First-principles data

Calculations on tetragonal TlS (I4/mcm) with r2SCAN+rVV10 yield a shear modulus of 15 GPa and a Young's modulus of 40 GPa.
Calculations on Be3 Cr1 Sc2 (P6₃/mmc) with r2SCAN yield a net moment of 0.0 μB/atom.
With r2SCAN, we obtain for Ca1 N2 Ta2 (R3̄m) a volume of 13 Å³/atom.
With r2SCAN, we obtain for Dy1 H1 O2 (P2₁/m) an energy of formation of -2.9 eV/atom.
Calculations on As4 Cl1 Cs1 O6 (R3̄m) with DD-r2SCANH with spin-orbit coupling yield an excess of the least direct gap over the band gap by DD-r2SCANH of 0.09 eV.
With r2SCAN, we obtain for Bi4 La2 Pt3 Sr1 (I4̄2d) an energy of formation of -0.9 eV/atom.
Calculations on Fe1 H1 Ti1 (Pmma) (spin-restricted) with r2SCAN yield a volume of 9 Å³/atom.
Calculations on Gd2 O5 Rb3 (P2/m) with r2SCAN yield a volume of 22 Å³/atom.
With r2SCAN, we obtain for Th7Pt3 (P63mc) a volume of 28 Å³/atom.
With r2SCAN with independent particles and HSE06's gap, we obtain for SrPb2TeO6 (R-3) (gap: HSE06, wavelength: 589, thickness: 500) an electronic permittivity by independent particles of 4.53.
Calculations on B7 Ta3 (P6/m) with PBE yield a density of 10.85 g/cm³, an energy above competing phases of -39 meV/atom, a cohesive energy of 7.44 eV/atom and a states at Fermi level of 0.22 per eV per atom.
In experiments on Na1 Sb1 Se2 (β, NaCl type, high-temperature modification, Fm-3m), the density is 4.68 g/cm³ (directly measured, not X-ray density). With r2SCAN, we obtain for Na1 Sb1 Se2 (Cc) a density of 4.44 g/cm³, an energy above competing phases of 12 meV/atom and a cohesive energy of 2.91 eV/atom.
When Cl8 I1 Sb1 (tetragonal) is measured, the density is 3 g/cm³ (single crystal, X-ray density, single-crystal X-ray diffraction). Calculations on Cl8 I1 Sb1 (Cm) with r2SCAN+D4 yield a density of 2.81 g/cm³ and an energy above competing phases of 24 meV/atom.
Calculations on Ca1 Gd2 N2 (P4/nmm) with r2SCAN yield a net moment of 2.9 μB/atom.
Calculations on K2Mn5Cl12 (C2/m) with r2SCAN+U+rVV10 yield a volume of 25 Å³/atom.
With r2SCAN, we obtain for Be1 C1 Ti1 (P6̄m2) a density of 4.42 g/cm³, an energy above competing phases of 6 meV/atom, a cohesive energy of 6.04 eV/atom and a states at Fermi level of 0.07 per eV per atom.
In experiments on Ag2 O1 (Pn-3m), the density is 7.1 g/cm³ (293 to 298 K) and the cohesive energy is 2.92 eV per atom (heats of formation). With PBE, we obtain for Ag2 O1 (C2/m) (spin-restricted) a density of 8.51 g/cm³, a cohesive energy of 2.72 eV/atom and a states at Fermi level of 0.26 per eV per atom.
Calculations on C3 Ge2 Ti5 (R3̄m) with PBE yield a calculated band gap of 0.0 eV.
Calculations on Ba4 Ni1 O8 Sb1 (Cmmm) with r2SCAN+U yield a net moment of 0.0 μB/atom.
With PBEsol+DMFT at 600 K with a fixed double counting, paramagnetic, we obtain for Ni4 Pb1 Sc1 (F4̄3m) (double counting: fixed, kelvin: 600) a paramagnet's gap by DMFT of 0.0 eV, a mass enhancement by DMFT of 1.4, an electronic heat capacity coefficient γ by DMFT, per formula unit of 17.1 mJ/(mol K²), a paramagnet's largest lasting local moment along one axis by DMFT of 0.1 μB and a largest instantaneous local moment along one axis by DMFT of 1.01 μB.
With r2SCAN, we obtain for K3Ag2O4 (Cmcm) a calculated least direct gap of 0.91 eV.
Calculations on Ir1 Li8 O6 (R3̄) with r2SCAN yield a density of 4.57 g/cm³, an energy above competing phases of 13 meV/atom and a cohesive energy of 4.26 eV/atom.
Calculations on Ca3 Hg1 O6 Pb1 (R3̄c) with HSE06 yield a calculated least direct gap of 2.60 eV.
With PBEsol+U+V (U and V by linear response), we obtain for Fe5 Ni1 O8 (R3̄m) (element: Fe) a largest moment of an atom by PBEsol+U+V of 3.90 μB.
With r2SCAN+U, we obtain for Cr1 Fe3 O6 (Cm) an energy of formation of -1.8 eV/atom.
Calculations on La2NiAu (P21/m) with r2SCAN yield a bulk modulus of 65 GPa.
Calculations on Ca2 Cd1 Mg3 N4 (P3m1) with r2SCAN+rVV10 yield a net moment of 0.0 μB/atom.
Calculations on N2 Nb1 Th1 (R3̄m) with r2SCAN yield an energy of formation of -1.4 eV/atom.
With r2SCAN, we obtain for perovskite LaZrO₂N a density of 6.51 g/cm³, an energy above competing phases of 19 meV/atom and a cohesive energy of 7.06 eV/atom.
Calculations on C2 Ru1 Si3 (P4̄m2) with r2SCAN yield an energy of formation of 0.0 eV/atom.
With r2SCAN, we obtain for Nd1 P2 Pd1 Rh1 (P4/nmm) a volume of 17 Å³/atom.
When LiZn (Fd-3m) is measured, the volume is 15.14 Å³/atom (diffraction). With r2SCAN, we obtain for NaTl-type LiZn a volume of 14 Å³/atom.